Calculated properties

Q: What does r2SCAN+rVV10 give for K4SeI2 (Cmce)?
A: The magnetic moment is 0.00 Bohr magnetons per atom.

Q: What does r2SCAN+U give for rhombohedral CdNi2TeO6 (R3)?
A: The magnetic moment is 0.00 Bohr magnetons per atom.

Q: What does G0W0 from r2SCAN (with r2SCAN's spin-orbit coupling added) give for cubic ordered Ge0.125Si0.875 (P-43m)?
A: The smallest direct bandgap in single-shot GW (G₀W₀) with spin–orbit effects is 1.08 eV and the calculated Eg,dir − Eg (G0W0+SOC) is 0.00 eV.

Task: estimate the r2SCAN+rVV10 result for the (010) surface of Hg3Bi4Sb2 (P-1) (remark: perhaps lowered by a distortion).
Answer: γ_surf 0.40 J m⁻²

Task: estimate the r²SCAN result for the (011) triclinic Fe7Al12 surface (P-1).
Answer: γ_surf 1.79 J m⁻²

Q: What does r²SCAN give for tetragonal Zr4MnCu (I422)?
A: The volumetric mass density is 6.81 g/cm3, the energy above the lowest-energy combination of other phases is 55 meV atom⁻¹, the cohesive energy of the solid is 5.03 eV/atom and the DOS(EF) is 1.13 per eV per atom.

Task: estimate the r²SCAN result for hexagonal Ta6Ga5 (P63/mmc).
Answer: volumetric mass density 12.82 g/cm3, energy above the lowest-energy combination of other phases 80 meV atom⁻¹, cohesive energy of the solid 5.85 eV/atom and DOS(EF) 0.46 per eV per atom

Task: estimate the r²SCAN result for the (110) defect chalcopyrite MnGa2S4 surface (remark: may be polar).
Answer: γ_surf 0.69 J m⁻²

Q: What does HSE06 give for monoclinic Y2VO5 (C2/c)?
A: The calculated VBM–CBM gap is 2.76 eV.

Task: estimate the r²SCAN result for Sr2ZnReO6 (I4/m).
Answer: mean atomic volume 12.4 Å³ per atom
In experiments on Sr2ZnReO6 (I4/m), the volume is 12.46 Å³/atom (diffraction).

Task: estimate the r2SCAN+rVV10 result for TlInSe2 (R-3m).
Answer: enthalpy of formation -0.65 eV/atom

Task: estimate the r²SCAN result for orthorhombic K2SnO3 (Pnma).
Answer: energy required to liberate one O2 molecule 5.80 eV per molecule and first-step weight loss due to O2 release 6.5 %

Task: estimate the HSE06 result for corundum-type In2O3 (R-3c).
Answer: calculated VBM–CBM gap 2.74 eV
In experiments on In2O3 (R-3c), the band gap is 3.0 eV (corundum type, approximate).

Q: What does r2SCAN+rVV10 give for orthorhombic F (Cmce)?
A: The mean atomic volume is 13.1 Å³ per atom.

Q: What does r²SCAN give for NaMgRhH6 (P-31c)?
A: The volumetric mass density is 2.75 g/cm3 and the cohesive energy of the solid is 2.82 eV/atom.

Q: What does r²SCAN give for olivine-type Mg2SiS4?
A: The calculated VBM–CBM gap is 3.46 eV.

Q: What does HSE06 give for trigonal MoTeSe (P-3m1)?
A: The calculated smallest valence-to-conduction band separation at the same k-point is 1.63 eV.

Q: What does r2SCAN+U give for 1T-Li2MnO2?
A: The maximum local magnetic moment is 4.28 Bohr magnetons, the magnetic polarization J is 0.00 T and the lowest energy among non-FM spin configurations, referenced to FM is -20 meV per magnetic atom.

Task: estimate the r²SCAN result for orthorhombic Sc4SiS2 (Cmc21).
Answer: magnetic moment 0.00 Bohr magnetons per atom

Task: estimate the r2SCAN+rVV10 result for the (20-21) trigonal BaMg2P2 surface (P-3m1).
Answer: γ_surf 0.80 J m⁻²

Q: What does r2SCAN+rVV10 give for Na2ZrBr6 (R-3)?
A: The enthalpy of formation is -1.69 eV/atom.

Q: What does r²SCAN give for the (0001) hexagonal ZrNbGa surface (P63/mmc)?
A: The γ_surf is 2.14 J m⁻².

Task: estimate the r2SCAN+U result for monoclinic Fe4Ta2O9 (Cc).
Answer: magnetic moment 0.00 Bohr magnetons per atom

Q: What does r²SCAN give for the (010) orthorhombic Al(SeH)Se surface (Pca21)?
A: The γ_surf is 0.03 J m⁻².